Computed values

formula	symmetry	method	remark	result	experimental value
ErGa	Cmcm	DFT-r2SCAN	4f moments left out	maximum atomic magnetic moment μ_max 0.08 Bohr magnetons; saturation magnetisation μ_0M_s 0.06 T; unsigned degree of spin polarisation at E_F 36 %; magnetic energy difference ΔE = E_other − E_FM (lowest-energy other order) 7 meV per magnetic atom	ordered moment = 8.7 μB (for Er, 3 K, high-resolution neutron powder diffraction)
Ba4Mo3S7	Fm-3m	DFT-r2SCAN	-	shear modulus 21 GPa; Young modulus 55 GPa	-